crystal	symmetry	method	remark	calculated energy gap [eV]	measured
K2YScO4	P2/m	DFT-HSE06	-	5.4	-
Ba₂GeSiO₆	Cm	DFT-HSE06	-	5.4	-
NaLa3I4	P-3m1	DFT-r2SCAN	-	0.0	-
Ra₂YPaO₆	Fm-3m	DFT-HSE06	-	5.5	-
Pd₅GaPb	P4/mmm	DFT-r2SCAN	-	0.0	-
Th2N2S	P-3m1	DFT-HSE06	-	2.4	-
Au₃TlPbSb₂	R-3m	DFT-r2SCAN	-	0.0	-
ThSbAs	Pnma	DFT-r2SCAN	-	0.0	-
silver copper sulfide (AgCuS)	Cmcm	DFT-HSE06	-	1.2	AgCuS (room-temperature orthorhombic (beta), Cmc21): band gap = 0.9 eV (optical diffuse reflectance)
BaHgO2	R-3m	DFT-HSE06	-	4.0	-
KLaSiS₄	P2₁	DD-r2SCANH with spin-orbit coupling	-	4.6	-
lithium tellurite (Li₂TeO₃)	C2/c	an optimally tuned hybrid with spin-orbit coupling	-	5.9	-
KBiTeS	R3m	DD-RSH-CAM with spin-orbit coupling	-	1.3	-
tetragonal potassium hexafluoroantimonate	P4₂/mcm	DFT-HSE06	-	7.7	-
NaPr2Br6	P-3	r2SCAN+rVV10	4f levels left out	0.0	-
Ba₃LuSb₂O₉	Immm	PBE0	-	3.6	-